Benchmark for magnesite (MgCO3) (R-3c)

C44: calculated: r2SCANh 60.6 GPa; DFT (LDA) 62.5 GPa; PBE+D3 54.3 GPa; PBE0 55.4 GPa; hybrid DFT (HSE06) 55 GPa; rev-vdW-DF2 55.6 GPa; DFT-PBEsol 56.17 GPa; MS2 58.1 GPa; r2SCAN+rVV10 62.2 GPa; DFT (r2SCAN) 59.2 GPa; optB86b-vdW 56.2 GPa; DFT-PBE 48.8 GPa; vdW-DF-cx 55.3 GPa; vdW-DF2 51.1 GPa | experiment: 54.8 GPa (ultrasonic)